Computed values

With DFT-LDA, we obtain for bcc Ba a calculated bandgap energy of 0.00 eV. In experiments on it, the band gap is 0 eV (bcc, a metal, no gap). Calculations on GeSi2O6 [C222] (under uniaxial strain of +1% in the [010] direction) with rigid-ion Morse (force field) yield a mean atomic volume of 14.9 Å^3/atom. With r2SCAN+rVV10, we obtain for tetragonal LiInO2 ((001) biaxial strain, ε = +3%) an elastic strain energy of 13.58 meV atom⁻¹ and an average in-plane normal stress (+ tensile, − compressive) of 6.583 GPa. With r2SCAN+rVV10, we obtain for CsF [Fm-3m] (in the TlF lattice) a hole effective mass (harmonic mean over directions) of 1.289 m_0. Calculations on TaGe2 [I4/mmm] (under an applied pressure of 3 GPa) with PW91 yield a density of states within about 0.2 eV of the Fermi energy of 0.280 states/eV per atom and an average band velocity magnitude at EF of 7.781 10⁵ m/s. Calculations on Ca3CrNiO6 [C2/c] with PBE+U yield a largest atomic spin magnetic moment of 2.920 Bohr magnetons. With AM05, we obtain for ordered In0.75Ga0.25P [Cm] (remark: doubtful: it includes the strain energy of another functional's geometry) a formation energy from the elements of -0.23 eV/atom. Calculations on SnGe7 [R3] (+3.6% biaxial strain in the (0001) plane) with GGA-PBE yield a calculated bandgap energy of 0.00 eV. When SnGe7 (alloy, Fd-3m) is measured, the band gap is 0.49 eV (film, 4 K, photoluminescence peak). Calculations on PbSn4S5 [I4/mmm] ((001) biaxial strain, ε = -0.8%) with GGA-PBEsol yield a cell length a of 4.049 Å, a c of 28.92 Å, a mass density of 5.900 g/cc, a nearest-neighbor distance averaged over all atoms of 2.841 Å, a shortest center-to-vertex distance in the S coordination polyhedron of 2.828 Å and a longest S–X distance (X = first-shell neighbor) of 2.964 Å. Experimentally, unstrained PbSn4S5 (montesite) has a density of 5.66 g/cm³ (natural, massive; species status uncertain). Calculations on tetragonal HfO2 ((110) biaxial strain, ε = +1.5%) with GGA-PBE yield a cell length a of 3.605 Å, a c of 5.311 Å, a mass density of 10.13 g/cc, a nearest-neighbor distance averaged over all atoms of 2.062 Å, a shortest center-to-vertex distance in the O coordination polyhedron of 2.062 Å and a longest O–X distance (X = first-shell neighbor) of 2.062 Å. Measurements on unstrained HfO2 (phase not stated) find a density of 10.2 g/cm³. With optB88-vdW, we obtain for a 2D sheet of WTe2 an EA of 3.27 eV. With MACE-MPA-0+D3(BJ) (machine-learned potential), we obtain for CuPt-type In0.5Ga0.5P (remark: without LO-TO splitting) a highest-frequency Γ mode without LO–TO splitting of 354 1/cm. When In0.5Ga0.5P (alloy, F-43m) is measured, the highest zone-centre phonon is 372 cm⁻¹ (infrared transmission). With PET-MAD-S 1.6 (machine-learned potential), we obtain for ordered Sn0.25Si0.75O2 [C2/m] (uniaxial [010] strain of -3%, laterally clamped) an elastic strain energy of 16.87 meV atom⁻¹ and a longitudinal stress in uniaxial tension (+) or compression (−) of -21.36 GPa. With HSE06@PBE, we obtain for H2CdGeO4 [Pm] ((001) biaxial strain, ε∥ = +1%, ε⊥ = 0) a calculated minimum vertical band gap of 3.027 eV. Calculations on a 2D sheet of MgSiSe3 with r2SCAN+SOC yield a density of states within about 0.2 eV of the Fermi energy of 0.318 states/eV per atom. Calculations on CdZn3O4 [Cm] (+2% uniaxial strain along [100]) with PBE+D3(BJ) yield a conduction-band effective mass of 0.10 m_0.